Computed values

hexagonal ZnIn<sub>2</sub>S<sub>4</sub> in #186, ultrathin sheet, 1 ML by r2SCAN+D3(BJ)-ATM (remark: doubtful) → work function 6.6 eV
cubic KLi intermetallic in #221 by PBEsol → volume 44 Å³ per atom
rhombohedral magnesium zinc tin oxide (Mg<sub>3</sub>ZnSn<sub>2</sub>O<sub>8</sub>) in #166, Al<sub>Sn</sub>, 1 in every 4 substituted by mBJ → net spin moment of the cell 1 μB, largest spin moment on one atom 0.182 μB
orthorhombic AuGa intermetallic in #62, (001) surface plane, 12.9 Å thick layer by PBEsol → work function 4.4 eV
Al4As3P in Pm by PBE → formation energy -0.2 eV per atom
monoclinic SnGeSiN<sub>4</sub> in #11 by PET-OMat-S (machine-learned potential) → lowest optical phonon at the zone centre (negative if imaginary) 91.08 cm⁻¹
tetragonal Al<sub>3</sub>As<sub>2</sub>Bi in #119 by PBEsol → lattice constant a 4.164 Å, lattice constant c 17.70 Å, density 4.758 g/cm³, mean distance to the nearest neighbour 2.523 Å, mean distance from Bi to its 4 nearest neighbours 2.680 Å
PbCl2-type ThS2 in Pnma, (001) surface, 4.3 Å film by PET-MAD-S 1.6 (machine-learned potential) → surface energy 0.3 J/m²
rhombohedral hafnium zirconium nitride (HfZrN<sub>2</sub>) in #166, Hf<sub>Zr</sub>[0], 28 atoms/cell by PBEsol → density of states within about 0.4 eV of the Fermi level 0.318 states/eV per atom
Ge3Si in R-3m, Al substituting for Si, 1 in 8 by PBE → lattice constant a 4.028 Å, lattice constant c 39.55 Å, mean distance from the doped site to its 4 nearest neighbours 2.465 Å, change in volume per atom 0.775 %
SrLaAlO4 in I4mm, N substituting for O (site 2 of 3), 1 in 20 by PBEsol → substitution energy 5.6 eV
FePtPd2Ni4 in P4mm, Ir substituting for Pt, 1 in 4 by r²SCAN → substitution energy 0.6 eV
Sc2AlN3 in Cmc21 by PET-OMat-S (machine-learned potential) (remark: without LO-TO splitting) → highest zone-center phonon frequency 693 cm⁻¹
rhombohedral InSbSeTe<sub>2</sub> in #160, ultrathin sheet, 1 ML by LAK (remark: doubtful) → electron affinity 4.7 eV
orthorhombic AgCuAu<sub>2</sub>Sn<sub>2</sub> intermetallic in #71, (100) surface plane, 4.1 Å thick layer by PW91 → computed band gap 0.0 eV
cubic cobalt nickel silicide (CoNiSi) in #216, Ge<sub>Si</sub>, 1 in every 8 substituted by PBEsol → density of states within about 0.4 eV of the Fermi level 1.279 states/eV per atom, spin polarisation near the Fermi level -50.07 %, net spin moment of the cell 9.021 μB, largest spin moment on one atom 1.081 μB
Ga3AlP4 in Pmm2, neutral P-on-Ga antisite (site 2 of 2), 32-atom cell by PBE → computed widest gap near the Fermi level 0.692 eV, computed gap between filled and empty levels 0.307 eV
orthorhombic CsCNO in #62 by PBE (remark: doubtful: it includes the strain energy of another functional's geometry) → formation energy -1.0 eV per atom
Td-TaIrTe<sub>4</sub>, ultrathin sheet, 1 ML by r2SCAN+D3(BJ) → work function 4.5 eV
trigonal Ge<sub>3</sub>C in #156, In<sub>Ge</sub> (next to 4 Ge), 1 in every 27 substituted by GFN1-xTB (tight binding) → density of states within about 0.4 eV of the Fermi level 0.125 states/eV per atom
trigonal Si<sub>6</sub>Ge<sub>5</sub>Sn in #156 by LDA → density of states within about 0.4 eV of the Fermi level 0.075 states/eV per atom
RhSi in P21/c by PET-OMAD-S (machine-learned potential) → volume 13 Å³ per atom [experiment: volume 13.04 Å³/atom (diffraction)]
monoclinic ZnP<sub>2</sub>O<sub>6</sub> in #15, (001) surface plane, 9.5 Å thick layer by vdW-DF-cx → ionization potential 7.3 eV
α-CsCl, (110) surface plane, 11.5 Å thick layer by revPBE → ionization potential 5.3 eV [experiment: CsCl (Pm-3m): ionisation energy 7.71 eV (photoelectric threshold)]